{"formula": "aluminium antimonide (AlSb)", "case": "+3% axial strain in the [001] direction", "xc": "SevenNet-0 (machine-learned potential)", "strain energy [meV/atom]": 3.387, "longitudinal stress in uniaxial tension (+) or compression (−) [GPa]": 1.230}
{"formula": "MgFeO2", "sg": "R-3m", "case": "+3% axial strain in the [1-100] direction", "xc": "r²SCAN", "calculated energy gap [eV]": 0.00}
{"formula": "rock-salt tin antimonide", "sg": "Fm-3m", "xc": "GGA-PBEsol", "remark": "without LO-TO splitting", "ω_max(Γ) [cm^-1]": 87}
{"formula": "W3MoS8", "sg": "P-6m2", "xc": "GFN1-xTB (tight binding)", "atomic volume [A^3/atom]": 17.1}
{"formula": "CuBiAsCl", "sg": "R3m", "xc": "MACE-MPA-0+D3(BJ) (machine-learned potential)", "ΔE_f [eV atom⁻¹]": -0.19}
{"formula": "LaAs3O8", "sg": "Cm", "xc": "TPSS", "CBM effective mass [mₑ]": 1.34}
{"formula": "magnesium monoxide (MgO)", "experiment": "highest zone-centre phonon = 401 cm⁻¹ (rocksalt, powder, IR absorption)", "xc": "r2SCAN+D3(BJ)-ATM", "remark": "without LO-TO splitting", "ω_max(Γ) [cm^-1]": 408}
{"formula": "Hf2TiSnO8", "sg": "Immm", "case": "+0.75% axial strain in the [010] direction", "xc": "GGA-PBEsol", "calculated direct gap E_g,dir [eV]": 1.836}
{"formula": "LaCuOSe", "sg": "P4/nmm", "xc": "GGA-PBE", "remark": "without LO-TO splitting", "ω_max(Γ) [cm^-1]": 422}
{"formula": "AgCu2In", "sg": "F-43m", "xc": "r²SCAN", "density of states N(E) averaged over approximately E_F ± 0.2 eV [states/eV per atom]": 0.265, "average band velocity magnitude at E_F [10⁵ m/s]": 13.21}
{"formula": "ScInGaN3", "sg": "P-3m1", "xc": "r²SCAN", "calculated energy gap [eV]": 1.39}
{"formula": "Hf2GeSiO8", "sg": "I-4", "xc": "GGA-PBEsol", "remark": "without LO-TO splitting", "ω_max(Γ) [cm^-1]": 850}
{"formula": "1T-Li2MnO2", "case": "+1.5% axial strain in the [0001] direction", "xc": "PBEsol+U", "net magnetization [μ_B/atom]": 1.00}
{"formula": "Sn3C2Ge", "sg": "I-4m2", "case": "+0.75% axial strain in the [110] direction", "xc": "RPBE", "calculated energy gap [eV]": 0.00}
{"formula": "lanthanum dititanate (La2Ti2O7)", "sg": "Cmc21", "experiment": "La2Ti2O7 (monoclinic perovskite, P21): band gap = 3.8 eV", "xc": "r2SCAN0", "calculated energy gap [eV]": 5.59}
{"formula": "CrAlC", "sg": "R-3m", "xc": "DFT-LDA", "remark": "doubtful: it includes the strain energy of another functional's geometry", "ΔE_f [eV atom⁻¹]": 0.50}